compound  symmetry  system  theory  remark  result  lab value
C<sub>10</sub>H<sub>8</sub> (naphthalene)  P2<sub>1</sub>/c, no. 14  under an applied pressure of 1.5 GPa  rVV10  -  calculated minimum direct band gap 2.902 eV  C10H8 (P21/c) at ambient pressure: band gap = 5.0 eV (lower end of the quoted range of measured gaps)
LaGaO<sub>3</sub> (lanthanum gallate)  Pm-3m, no. 221  -  vdW-DF  -  calculated minimum direct band gap 3.832 eV  LaGaO3 (Pnma): band gap = 4.4 eV
Pb<sub>4</sub>S<sub>4</sub>SeZn  P1, no. 1  -  N12  -  calculated minimum direct band gap 1.289 eV  -
AsKSn  P6<sub>3</sub>mc, no. 186  -  LDA  -  calculated minimum direct band gap 0.474 eV  -
S<sub>10</sub>Ti<sub>4</sub>Zr  P-3m1, no. 164  at the lattice parameters of Ti<sub>4</sub>ZrSe<sub>10</sub>  HSE06+D3(BJ)  -  calculated minimum direct band gap 1.399 eV  -
C<sub>6</sub>H<sub>8</sub>O<sub>4</sub>  P1, no. 1  under an applied pressure of 4 GPa  r2SCAN+D3(BJ)  doubtful: the cell's symmetry or starting geometry may have kept it from a lower structure  calculated minimum direct band gap 3.613 eV  -
Ge<sub>2</sub>H<sub>4</sub>O<sub>2</sub>SSe  Pc, no. 7  under an applied pressure of 4 GPa  optB88-vdW  -  calculated minimum direct band gap 2.798 eV  -
CaH<sub>6</sub>LuNa  P-6, no. 174  +1.6% (11-20) biaxial strain, out-of-plane dimension fixed  HSE  -  calculated minimum direct band gap 4.754 eV; total energy per atom referenced to zero strain 1.956 meV per atom; mean in-plane stress σ<sub>∥</sub> (positive = tensile) 1.999 GPa  -